Calculated properties

## NaSrSn2O6 in Cmmm
r²SCAN results
volume per atom: 13 Å³ per atom

## LaLuSi2O7 in C2
HSE06@PBE results
theoretical direct band gap: 6.748 eV

## Rb2VPAs in Immm, under an applied pressure of 3 GPa
PBE results
N(E_F): 0.398 states/eV per atom
spin polarization near the Fermi level: 30.76 %
max. atomic spin moment m_s: 1.671 Bohr magnetons

## CsCl-type TaW
PBEsol results
volume per atom: 17 Å³ per atom

## tungsten carbide in P6_3mc, cell parameters taken from WN
PBE results
remark: doubtful
DOS within ~0.2 eV of E_F: 0.229 states/eV per atom

## antiperovskite Ca3SnO in Pm-3m
r²SCAN+rVV10 results
volume per atom: 22 Å³ per atom
experiment: volume = 22.59 Å³/atom (diffraction)

## BaPbTiSnO6 in I-4
PBEsol results
volume per atom: 13 Å³ per atom

## ordered Ta0.5Nb0.5C in P-6m2, +2.25% biaxial strain parallel to (10-10), zero out-of-plane strain
AM05 results
theoretical band gap: 0.0 eV

## ordered Al0.25In0.75P0.25Sb0.75 in R3m
LDA results
bulk elastic modulus: 53 GPa

## ordered NiIn0.5Al1.5 in Fmm2
MACE-MPA-0 (machine-learned potential) results
Hill-averaged shear modulus G_H: 46.65 GPa
Hill-averaged Young's modulus: 120.5 GPa

## β-Zr2N2S
PBEsol results
a-axis length: 3.593 Å
lattice constant c: 12.71 Å
calculated density: 5.667 g/cm3
mean distance to the closest neighbouring atom: 2.255 Å
shortest S nearest-neighbour distance: 2.794 Å
largest S–ligand distance in the first coordination shell: 3.105 Å
experiment: a = 3.611, c = 12.818 Å (diffraction)

## Ti2SnMoS8 in C2/m, shear strain of +3.6% between the [010] and [100] directions
PBEsol results
DOS within ~0.4 eV of E_F: 0.407 states/eV per atom
elastic strain energy: 2.970 meV per atom
τ: 1.284 GPa

## CaGa2Al2 in C2/m
PBE results
volume per atom: 21 Å³ per atom
experiment: CaGa2Al2 (I4/mmm): volume = 20.16 Å³/atom (diffraction)

## SiO2 in Ima2, -2% uniaxial strain along [100]
non-SCC DFTB (tight binding) results
elastic strain energy: 0.676 meV per atom
uniaxial stress (tension positive): -0.584 GPa

## GeSi2N4 in R3m, under an applied pressure of 16 GPa
r²SCAN results
electron band mass: 0.36 m₀

## MoSSe, two-dimensional (2D) nanosheet
HSE06 results
remark: doubtful
electron affinity (EA): 4.2 eV